Computed values

IMnSbSe2 (#12), ferromagnetic (001) sheets with alternating magnetization | DFT-PBEsol | net magnetization 0.00 μB/atom
Zr2SiN4 (Imma) | MACE-MPA-0 (machine-learned potential) (remark: without LO-TO splitting) | top zone-centre optical mode 660 cm-1
Hf3Si4Zr (#36), Cmc21 ordering, 50% unlike pairs | DFT-PBEsol | atomic volume 16.8 Å3/atom
BaCaGa4O8 (Imm2), +2% biaxial strain in the (001) plane | PET-OMAD-S (machine-learned potential) | atomic volume 14.2 Å3/atom; vs experiment: unstrained BaCaGa4O8 (Imm2): volume = 14.01 Å³/atom (293 K, diffraction)
cadmium(II) sulfide (#194) | rev-vdW-DF2 | lowest Γ-point phonon frequency excluding acoustic modes (imaginary reported as negative) 58.90 cm-1
O6Si2Ti (#5), under biaxial strain of +1.5% in the (001) plane, other dimensions fixed | HSEsol | theoretical smallest valence-to-conduction band gap at the same k-point 5.889 eV
AuO2Sc (#194), -1.5% biaxial strain parallel to (0001) | DFT-PBEsol | conduction-band effective mass 0.60 m₀
AlAsPSb (#160) | DFT-PBE (remark: without LO-TO splitting) | top zone-centre optical mode 468 cm-1
Br6PbZr, ultrathin sheet, -3% in-plane biaxial strain | rSCAN | electron affinity χ 4.26 eV
Cd5SeTe4 (#82), under uniaxial strain of +4.5% in the [110] direction, other dimensions fixed | DFT-PBEsol | theoretical smallest valence-to-conduction band gap at the same k-point 0.416 eV; vs experiment: unstrained Cd5SeTe4 (alloy, F-43m): band gap = 1.43 eV (photoluminescence)
Cl8HfZr (#3) | PBE+D3(BJ) | atomic volume 27.3 Å3/atom
MgLaLuGe2 (Cmmm) | DFT-PBEsol | atomic volume 22.8 Å3/atom
MoReS4, ultrathin sheet, -1.2% in-plane biaxial strain | DFT-PBE | work function φ 4.52 eV
HfSi4Ta2W (#6) | DFT (LDA) | ΔEf -0.47 eV atom⁻¹
periclase (magnesia), +3% biaxial strain parallel to (111) | CHGNet 0.3.0 (machine-learned potential) | strain energy per atom 14.61 meV per atom | mean in-plane stress (negative in compression) 7.809 GPa
Fe2MnNi (#99) | DFT-PBE | ωp ∥ c 4.215 eV | directionally averaged resistivity–mean free path product 5.890 10⁻¹⁶ Ω m² | in-plane ρ0 × λ (⊥ c) 4.820 10⁻¹⁶ Ω m² | ρ0 × λ (∥ c) 10.59 10⁻¹⁶ Ω m²
Al3Ga2InP6 (#8), +0.8% [001] uniaxial strain | SevenNet-l3i5 (machine-learned potential) | atomic volume 21.7 Å3/atom
AsIn3P2 (#44) | GFN1-xTB (tight binding) (remark: without LO-TO splitting) | top zone-centre optical mode 340 cm-1
platinum diselenide, ultrathin sheet | DFT-HSE06 | ionization potential 6.19 eV
GeSbScSe5Sn (#156), +1% biaxial strain parallel to (0001) | DFT (LDA) (remark: doubtful: it includes the strain energy of another functional's geometry) | strain energy per atom 11.36 meV per atom
HfPtS4 (P2/m), +3% uniaxial strain along [100] | PBE+D3(BJ) (remark: doubtful: the k-points may have missed a band edge, or a crossing of bands) | conduction-band effective mass 0.43 m₀
sodium chromite (#12) | DFT-PBEsol | length of lattice vector a 5.045 angstrom | length of lattice vector b 2.981 angstrom | cell length c 5.593 angstrom | density ρ 4.443 g/cm³ | ⟨dNN⟩ 2.084 angstrom | β (conventional cell) 108.1 deg
TiSi3Ge4 (P-43m) | DFT-PBE | K0 66 GPa
Hf2N4TiV (#99), under uniaxial strain of -3.6% in the [100] direction, other dimensions fixed | revTPSS | electronic density of states near the Fermi level (within about 0.2 eV) 0.470 states/eV per atom
GeO4Si (#20), +3.6% shear, axes [010] and [100] | DFT-PBE | directional harmonic mean hole mass ⟨1/mh*⟩⁻¹ 2.720 m₀ | strain energy per atom 1.595 meV per atom | τ_shear 0.945 GPa
CuFe2O5Sr2 (#71) | PBE+U | net magnetization 0.00 μB/atom
S4SnSr2 (#40), -1% [100] uniaxial strain | PET-OMAD-S (machine-learned potential) | strain energy per atom 0.309 meV per atom | σ (uniaxial, tension positive) -0.367 GPa
CCu3S (#38) | DFT-r2SCAN | electronic density of states near the Fermi level (within about 0.2 eV) 0.493 states/eV per atom
Hf2ZrNbO8 (Pmm2), +1.5% biaxial strain in the (001) plane | DFT-PBE | length of lattice vector a 3.645 angstrom | length of lattice vector b 3.645 angstrom | cell length c 10.34 angstrom | density ρ 8.088 g/cm³ | ⟨dNN⟩ 2.076 angstrom | minimum distance from Nb to its nearest neighbors 2.059 angstrom
CFeMn2Sn (#123) | PET-OMat-S (machine-learned potential) | atomic volume 11.6 Å3/atom
AsGa2N (#156), -2.4% biaxial strain parallel to (0001) | DFT-PBE | electronic density of states near the Fermi level (within about 0.2 eV) 0.147 states/eV per atom
Cu2In3 (#12) | DFT-PBEsol (remark: without LO-TO splitting) | top zone-centre optical mode 187 cm-1